Calculated properties

crystal & symmetry & method & result & measured \\
\hline
LiSi2N3 & Cmc21 & hybrid DFT (HSE06) & calculated Eg^dir 6.97 eV & - \\
Li2ZnSnTe4 (lithium zinc tin telluride) & I-4 & hybrid DFT (HSE06) & calculated Eg^dir 2.01 eV & - \\
HgWO4 & C2/c & hybrid DFT (HSE06) & calculated Eg^dir 4.08 eV & - \\
Zr3GeO8 & I-42m & hybrid DFT (HSE06) & calculated Eg^dir 5.92 eV & - \\
Ga2SnTe (gallium tin telluride) & I-42d & hybrid DFT (HSE06) & calculated Eg^dir 0.70 eV & - \\
Sc6IrO12 & R-3 & hybrid DFT (HSE06) & calculated Eg^dir 2.29 eV & - \\
orthorhombic lanthanum rhodate & - & hybrid DFT (HSE06) & calculated Eg^dir 2.14 eV; calculated Eg^SOC 2.12 eV & band gap = 1.6 eV \\
hexagonal strontium manganite & P6_3/mmc & PBE0 & calculated Eg^dir 4.36 eV; crystal density 5.47 g/cm3; E_compound − E_competing phases -21 meV/atom & SrMnO3 (4H hexagonal perovskite, P63/mmc): band gap = 2.5 eV (film, UV-Vis transmission) \\
HgZn3Se4 (mercury zinc selenide) & I-42m & hybrid DFT (HSE06) & calculated Eg^dir 1.58 eV; calculated Eg^SOC 1.45 eV; crystal density 6.03 g/cm3; E_compound − E_competing phases 8 meV/atom & - \\
cesium hexachlorocerate(IV) (Cs2CeCl6) & Fm-3m & hybrid DFT (HSE06) & calculated Eg^dir 3.36 eV & - \\
Na2RuO3 (sodium ruthenium oxide) & C2/m & DFT (r2SCAN) & calculated Eg^dir 0.72 eV; calculated Eg^SOC 0.67 eV & - \\
Rb2CdF4 & I4/mmm & hybrid DFT (HSE06) & calculated Eg^dir 7.01 eV & - \\
O'3-sodium nickelate & - & hybrid DFT (HSE06) & calculated Eg^dir 2.34 eV & - \\
Sc2IrO6 (scandium iridium oxide) & P321 & hybrid DFT (HSE06) & calculated Eg^dir 2.07 eV; crystal density 6.00 g/cm3; E_compound − E_competing phases 72 meV/atom & - \\
calcium tellurate (CaTeO4) & Pbcn & hybrid DFT (HSE06) & calculated Eg^dir 4.35 eV & - \\
hexagonal yttrium oxysulphide & - & DFT (r2SCAN) & calculated Eg^dir 3.76 eV & - \\
In2SnTe & I-42d & hybrid DFT (HSE06) & calculated Eg^dir 0.34 eV & - \\
ZnBeTe2 (zinc beryllium telluride) & I-42d & hybrid DFT (HSE06) & calculated Eg^dir 2.87 eV & - \\
NaCuHfSe3 & Pnma & hybrid DFT (HSE06) & calculated Eg^dir 1.13 eV; calculated Eg^SOC 1.10 eV & NaCuHfSe3 (P21/m): band gap = 1.3 eV (powder, diffuse reflectance) \\
Ba3SrN2F2 & R3m & hybrid DFT (HSE06) & calculated Eg^dir 2.06 eV & - \\
Cs2CoF5 (cesium cobalt fluoride) & Cmmm & hybrid DFT (HSE06) & calculated Eg^dir 4.14 eV; crystal density 3.94 g/cm3; E_compound − E_competing phases -22 meV/atom & - \\
Rb2TeS4 & C2 & hybrid DFT (HSE06) & calculated Eg^dir 2.34 eV & - \\
Sr2BN2Br & R-3m & hybrid DFT (HSE06) & calculated Eg^dir 4.03 eV & - \\
colquiriite-type LiCaFeF6 & - & r2SCANh & calculated Eg^dir 4.59 eV; crystal density 3.27 g/cm3; E_compound − E_competing phases -5 meV/atom & - \\
Al2VO5 (aluminum vanadium oxide) & C2/c & r2SCANh & calculated Eg^dir 2.50 eV; crystal density 4.22 g/cm3; E_compound − E_competing phases 36 meV/atom & - \\
trivanadium pentoxide (V3O5) & P2/c & r2SCAN+U & calculated Eg^dir 0.62 eV & optical gap = 0.62 eV (monoclinic, low-temperature, below the 430 K transition, optical data) \\
barium tetrahydroaluminate (BaAl2H8) & R-3m & hybrid DFT (HSE06) & calculated Eg^dir 5.17 eV & - \\
wurtzite-derived magnesium germanium nitride & - & DFT (r2SCAN) & calculated Eg^dir 3.35 eV & MgGeN2 (Pna21): band gap = 4.28 eV (film, optical transmittance) \\
Cs4AsH & C2/c & hybrid DFT (HSE06) & calculated Eg^dir 0.90 eV; crystal density 3.60 g/cm3; E_compound − E_competing phases 50 meV/atom & - \\
K2TiS3 (potassium titanium sulfide) & C2/c & hybrid DFT (HSE06) & calculated Eg^dir 2.18 eV & - \\
K6MnS4 & P63mc & hybrid DFT (HSE06) & calculated Eg^dir 2.72 eV & - \\
MgMn2S4 & I41/amd & hybrid DFT (HSE06) & calculated Eg^dir 1.04 eV & - \\